DFT results

GdMoO4F (space group No. 14), for T = 600 K by r²SCAN => lattice thermal conductivity along the a axis 1.3 W m⁻¹ K⁻¹, phonon thermal conductivity along b 1.2 W m⁻¹ K⁻¹, c-axis lattice thermal conductivity 1.4 W m⁻¹ K⁻¹
Cs2Al2O(PO4)2 (space group P-1), electrons by r²SCAN+SOC => Seebeck coefficient α for a doping density of 1e+18/cm³ at 600 K -484 μV K⁻¹, Seebeck coefficient α for a doping density of 1e+19/cm³ at 600 K -288 μV K⁻¹, Seebeck coefficient α for a doping density of 1e+20/cm³ at 600 K -117 μV K⁻¹
cobalt antimony sulfide (space group No. 198) by r²SCAN => cell volume per atom 16.5 Å^3/atom [experiment: CoSbS (Pmn21): volume 17.15 Å³/atom (diffraction)]
copper(I) tetrachloroaluminate (space group No. 33) by r²SCAN+rVV10 and r²SCAN => strongest infrared line wavenumber 477 1/cm, integrated IR intensity (strongest peak) 265 km/mol, sum of infrared (IR) band intensities 1072 km/mol, maximum polar-mode LO frequency ωLO 522 1/cm
thallium hexafluoroarsenate (space group No. 148) by r²SCAN => formation enthalpy -2.34 eV/atom
cubic zirconium oxysulfide, for T = 600 K by r²SCAN => frequency at 50% cumulative lattice thermal conductivity 80 1/cm, frequency at 90% cumulative lattice thermal conductivity 204 1/cm
Sb8Te9 (space group R-3m) by r²SCAN+rVV10 => avg. on-site spring constant k of Sb 72 N/m, avg. on-site spring constant k of Te 65 N/m
TlHoS2 (space group No. 166), holes by HSE06 => maximum PF/τ at 300 K 2.9 ×10¹⁰ W/(m K² s), maximum PF/τ at 600 K 7.8 ×10¹⁰ W/(m K² s), maximum PF/τ at 900 K 14 ×10¹⁰ W/(m K² s)
Ag5(AsO4)F2 (space group Amm2) by r²SCAN+SOC (remark: The undoped crystal's own electrons and holes change the coefficient by 10 μV/K or more up to 10²⁰ per cm³ at 300 K, up to 10²⁰ at 600 K and up to 10²¹ at 900 K, and the second set's often at heavier doping and lower temperature too. Those values, of which some even have their sign reversed, hang on the gap, and on giving electrons and holes the same relaxation time. r2SCAN usually makes a gap too narrow. HSE06 gives these bands a gap of 1.15 eV) => intrinsic c-axis conductivity per unit relaxation time (σc/τ) at T = 300 K 0.74 ×10¹⁸ per Ω m s, intrinsic c-axis conductivity per unit relaxation time (σc/τ) at T = 600 K 2.9 ×10¹⁸ per Ω m s, intrinsic c-axis conductivity per unit relaxation time (σc/τ) at T = 900 K 5.8 ×10¹⁸ per Ω m s
Na2PdC2 (space group No. 164) by r²SCAN+SOC (remark: The undoped crystal's own electrons and holes change the coefficient by 10 μV/K or more up to 10¹⁹ per cm³ at 900 K, and the second set's often at heavier doping and lower temperature too. Those values hang on the gap, and on giving electrons and holes the same relaxation time. r2SCAN usually makes a gap too narrow. HSE06 gives these bands a gap of 1.49 eV) => intrinsic Seebeck coefficient along the a axis at 600 K -813 μV K⁻¹, intrinsic Seebeck coefficient along the a axis at 900 K -541 μV K⁻¹, Seebeck coefficient Sc of the undoped material at 600 K -194 μV K⁻¹, Seebeck coefficient Sc of the undoped material at 900 K -135 μV K⁻¹
lithium titanium silicate (space group No. 129) by r²SCAN (remark: has imaginary modes; without LO-TO splitting) => highest optical phonon frequency at Γ 1008 1/cm
Ca2GeSiN4 (space group I-4) by r²SCAN => maximum polar-mode LO frequency ωLO 936 1/cm
Sr4SiP4 (space group No. 137) by r²SCAN+rVV10 => Sr-projected ⟨ωph⟩ 113 1/cm, Si-projected ⟨ωph⟩ 335 1/cm, P-projected ⟨ωph⟩ 227 1/cm
Ba2CuScO4 (space group No. 123) by HSE06 => high-frequency dielectric constant ε∞ 4.06, refr. index 2.02, linear birefringence 0.020, sub-gap reflectivity R 0.113, electronic polarizability 16.4 Å³ per formula unit
ThCr2Si2-type BaRh2As2 (space group I4/mmm) by r²SCAN => ħω_p 4.1 eV, Fermi velocity vF (rms) 0.47 ×10⁶ m/s, sum of the spin-up and spin-down DOS at the Fermi energy 0.63 per eV per atom, total e–ph coupling constant 0.52, λtr 0.57, λtr-weighted median phonon energy 13 meV
sodium bromate (space group No. 198) by r²SCAN => Na-projected ⟨ωph⟩ 171 1/cm, Br-projected ⟨ωph⟩ 261 1/cm, O-projected ⟨ωph⟩ 394 1/cm
AgMgVO4 (space group No. 62), holes by r²SCAN+SOC => maximum PF/τ at 300 K 23 ×10¹⁰ W/(m K² s), maximum PF/τ at 600 K 34 ×10¹⁰ W/(m K² s), maximum PF/τ at 900 K 37 ×10¹⁰ W/(m K² s)
CaMg2WO6 (space group R3) by r²SCAN (remark: signs depend on the cell's orientation) => d33 coefficient for second-harmonic generation 3.37 pm/V, d22 coefficient for second-harmonic generation -2.90 pm/V, d31 coefficient for second-harmonic generation 0.50 pm/V, d11 coefficient for second-harmonic generation 0.32 pm/V
β-CeZnPO, for T = 600 K by r²SCAN => lattice thermal conductivity along the a axis within a single 100 nm grain 2.9 W m⁻¹ K⁻¹, lattice thermal conductivity κL of an individual 100 nm crystallite along the b axis 2.9 W m⁻¹ K⁻¹, grain-interior phonon thermal conductivity parallel to c at 100 nm grain size 1.6 W m⁻¹ K⁻¹
Y4C3 (space group No. 220) by r²SCAN (remark: signs depend on the cell's orientation) => piezoelectric strain tensor component d14 101 pC/N
GeOSe (space group No. 14), holes by HSE06+SOC => Seebeck coefficient α for a doping density of 1e+18/cm³ at 300 K 650 μV K⁻¹, Seebeck coefficient α for a doping density of 1e+19/cm³ at 300 K 452 μV K⁻¹, Seebeck coefficient α for a doping density of 1e+20/cm³ at 300 K 257 μV K⁻¹, Seebeck coefficient α for a doping density of 1e+21/cm³ at 300 K 84 μV K⁻¹
CaBi4O9 (space group No. 13) by r²SCAN => 1D u_rms(Ca) at 298 K 0.089 Å, 1D u_rms(Bi) at 298 K 0.078 Å, 1D u_rms(O) at 298 K 0.103 Å
Ca2LaAgF8 (space group No. 139) by r²SCAN => Fröhlich α (electrons) 3.79, electron polaron binding energy Ep 207 meV, electron polaron effective mass 1.5 mₑ, mean longitudinal optical phonon energy 52 meV
Sr4SnTe5 (space group I4/mmm), electrons by r²SCAN+SOC (remark: The undoped crystal's own electrons and holes change the coefficient by 10 μV/K or more up to 10¹⁸ per cm³ at 900 K, and the second set's often at heavier doping and lower temperature too. Those values hang on the gap, and on giving electrons and holes the same relaxation time. r2SCAN usually makes a gap too narrow. HSE06 gives these bands a gap of 1.08 eV) => highest power factor normalised by the relaxation time at 300 K with a Seebeck coefficient of magnitude no less than 100 microvolts per K 6.7 ×10¹⁰ W/(m K² s), highest power factor normalised by the relaxation time at 600 K with a Seebeck coefficient of magnitude no less than 100 microvolts per K 41 ×10¹⁰ W/(m K² s)
GaAlSe3 (space group Cc), holes by r²SCAN+SOC => maximum PF/τ at 300 K 14 ×10¹⁰ W/(m K² s), maximum PF/τ at 600 K 24 ×10¹⁰ W/(m K² s), maximum PF/τ at 900 K 29 ×10¹⁰ W/(m K² s)
BaAu2 (space group P6/mmm) by r²SCAN => ħω_p 4.2 eV, Fermi velocity vF (rms) 0.84 ×10⁶ m/s, sum of the spin-up and spin-down DOS at the Fermi energy 0.27 per eV per atom, total e–ph coupling constant 0.29, λtr 0.29, λtr-weighted median phonon energy 5.5 meV
Ca7Mg2N6 (space group No. 12) by r²SCAN (remark: without LO-TO splitting) => highest optical phonon frequency at Γ 530 1/cm
YAlSe3 (space group Cmc21), at 300 K by r²SCAN+rVV10 => cubic anharmonic force as a percentage of the harmonic force at classical thermal displacements 19, 100 × τ_4ph⁻¹/τ_total⁻¹ for heat-carrying modes 9, coherences' conductivity κC as a percentage of total lattice thermal conductivity 2
AgP3S6 (space group No. 13), holes by r²SCAN+SOC => Seebeck coefficient α for a doping density of 1e+18/cm³ at 300 K 608 μV K⁻¹, Seebeck coefficient α for a doping density of 1e+19/cm³ at 300 K 411 μV K⁻¹, Seebeck coefficient α for a doping density of 1e+20/cm³ at 300 K 228 μV K⁻¹, Seebeck coefficient α for a doping density of 1e+21/cm³ at 300 K 102 μV K⁻¹
RuOCl2 (space group No. 71), for T = 600 K by r²SCAN+rVV10 (remark: These force constants put the top of the spectrum at 860 cm⁻¹, where frozen waves give 912, so the fit is doubtful) => cubic anharmonic force as a percentage of the harmonic force at classical thermal displacements 20, 100 × τ_4ph⁻¹/τ_total⁻¹ for heat-carrying modes 17, coherences' conductivity κC as a percentage of total lattice thermal conductivity 1
m-tantalum trisulfide, for T = 600 K by r²SCAN+rVV10 => median speed of the phonons responsible for heat conduction along the hardest heat-flow direction 1.5 km/s, median relaxation time τ of the heat carriers in the most thermally resistive direction 41 ps
CdSbS2Br (space group No. 12), holes by r²SCAN+SOC => Seebeck coefficient α for a doping density of 1e+18/cm³ at 600 K 708 μV K⁻¹, Seebeck coefficient α for a doping density of 1e+19/cm³ at 600 K 510 μV K⁻¹, Seebeck coefficient α for a doping density of 1e+20/cm³ at 600 K 313 μV K⁻¹, Seebeck coefficient α for a doping density of 1e+21/cm³ at 600 K 126 μV K⁻¹